Calculated properties

formula & space group & functional & result & observed \\
\hline
calcium dibromide & P$\bar{3}$m1, trigonal & DFT (PBE) & V/N 38.1 A^3/atom & CaBr2 (Pnnm): volume = 32.74 Å³/atom (diffraction) \\
K$_{3}$SbS$_{2}$F$_{4}$ & P1, triclinic & r2SCAN+rVV10 & net spin moment 0.00 μ_B/atom & - \\